{"formula": "CuAlSSe", "sg": "I212121", "case": "Zn substituting for Al, 25% Zn", "xc": "HSE06", "calculated maximum bandgap in the neighbourhood of the Fermi energy [eV]": 2.489, "calculated highest occupied to lowest unoccupied eigenvalue gap [eV]": 0.000}
{"formula": "Au4NiY5(101) surface", "sg": "P4/mmm, no. 123", "case": "10.3 Å slab", "xc": "r²SCAN", "surface formation energy [J m⁻²]": 1.2}
{"formula": "IrMoTi3(001) surface", "sg": "Cmcm, no. 63", "case": "6.6 Å slab", "xc": "MS0", "mean density of states in a window of roughly ±0.2 eV centred on E_F [states/eV per atom]": 0.888}
{"formula": "GaCuTi4N2(11-20) surface", "sg": "P-6m2, no. 187", "case": "4.4 Å slab", "xc": "r²SCAN", "average nearest-neighbor distance [angstrom]": 2.123, "film thickness (nucleus to nucleus) [angstrom]": 2.875, "smallest interatomic separation [angstrom]": 1.920}
{"formula": "CaBSi", "sg": "P-6m2, no. 187", "xc": "r²SCAN", "heat of formation [eV per atom]": -0.4}
{"formula": "GaInSe2", "sg": "P-6m2, no. 187", "case": "Br on the Se site (site 2 of 4), 1/24 substitution", "xc": "r2SCAN+D3(BJ)", "remark": "doubtful", "substitution energy [eV]": 1.1}
{"formula": "Pb3O4", "sg": "Pbam, no. 55", "experiment": "Pb3O4 (P42/mbc): volume = 18.20 Å³/atom (293 K, diffraction)", "xc": "SevenNet-0 (machine-learned potential)", "volume per atom [Å³ per atom]": 18}
{"formula": "delafossite GaCuO2", "sg": "R-3m, no. 166", "xc": "r²SCAN", "strong-absorption onset (α = 10 μm⁻¹) [eV]": 2.912, "reflectance at 589 nm [%]": 18.57, "optical constant n at 589 nm": 2.515, "imaginary part of the refractive index at 589 nm": 0.001, "optical constant n at 193 nm": 1.937, "imaginary part of the refractive index at 193 nm": 0.738}
{"formula": "YCa4Se5", "sg": "I4/mmm, no. 139", "xc": "LDA", "mean density of states in a window of roughly ±0.4 eV centred on E_F [states/eV per atom]": 0.177}
{"formula": "Sn4CuNi2(10-11) surface", "sg": "R-3m, no. 166", "case": "10.7 Å slab", "xc": "LDA", "mean density of states in a window of roughly ±0.2 eV centred on E_F [states/eV per atom]": 0.397}
{"formula": "Sn2Si5", "sg": "C2/m, no. 12", "xc": "r²SCAN", "lattice constant a [angstrom]": 17.72, "cell parameter along the b axis [angstrom]": 4.072, "lattice constant c [angstrom]": 9.990}
{"formula": "TaNb2MoC2", "sg": "P3m1", "case": "Zr substituting for Ta, 1 in 4", "xc": "r2SCAN+rVV10", "substitution energy [eV]": 0.1}